First-principles data

DFT (r2SCAN) predicts that Na3CaCoFe3O8 [P-4] has a formation energy of -1.84 eV per atom.
DFT-PBE predicts that PdSn₃ [Cmce] has a volume of 23.7 Å^3/atom. In experiments on it, the volume is 22.45 Å³/atom (diffraction).
hybrid DFT (HSE06) gives iodine monobromide [Cmcm] a computed band gap of 2.08 eV.
DFT-PBE gives rocksalt yttrium nitride [Fm3̄m] a formation energy of -1.70 eV per atom. When it is measured, the formation enthalpy is -71.5 kcal/mol (fcc, 298 K).
DFT (r2SCAN) gives La₁₃Mn₂Cu₂Ag₂ [Immm] a volume of 31.7 Å^3/atom.
hybrid DFT (HSE06) predicts that AgAuF6 [P21/c] has a computed band gap of 1.48 eV.
DFT (r2SCAN) gives HfIr₃ [P6₃/mmc] a net magnetization of 0.00 μB/atom.
DD-RSH-CAM with spin-orbit coupling gives BaAl₂Se₂S₂ [C2] a computed lowest direct band-to-band transition energy minus band gap in DD-RSH-CAM of 0.00 eV.
DFT (r2SCAN) gives KSb(PO4)2 [R-3m] a mass per unit volume of 3.05 g/cm3 and a cohesive energy Ec of 4.82 eV per atom.
r²SCAN+rVV10 gives CsRb2AuGe4 [Pmmn] a mass per unit volume of 4.97 g/cm3 and a cohesive energy Ec of 3.13 eV per atom.
DFT (r2SCAN) gives Li₅Mg₃MoO₈F [P1] a formation energy of -2.55 eV per atom.
r²SCAN+D4 predicts that mercury telluride [Pnma] has a net magnetization of 0.00 μB/atom.